Calculated properties

1. cubic Mg₂Sn: PBE+D3 formation energy per atom -0.18 eV/atom; vs lab value: formation enthalpy = -76.57 kJ/mol, or -0.2645 eV/atom (antifluorite, 300 K)
2. L10 MnPt: r2SCAN formation energy per atom -0.76 eV/atom
3. ScAlO3 perovskite (Pnma): r2SCAN0 formation energy per atom -3.66 eV/atom
4. In₆S₇ (No. 11): BEEF-vdW formation energy per atom -0.54 eV/atom
5. BaV2O5(SeO3) (Pnma): r2SCAN0 formation energy per atom -2.33 eV/atom
6. BaN₆ (No. 11): HSE06 formation energy per atom -0.10 eV/atom; vs lab value: formation enthalpy = -22.26 kJ/mol (thermochemical measurement)
7. CoZr₂ (No. 140): optB86b-vdW formation energy per atom -0.29 eV/atom; vs lab value: formation enthalpy = -79.19 kJ/mol (298 K, direct synthesis calorimetry)
8. Ni3V2O8 (Cmce): r2SCAN formation energy per atom -1.98 eV/atom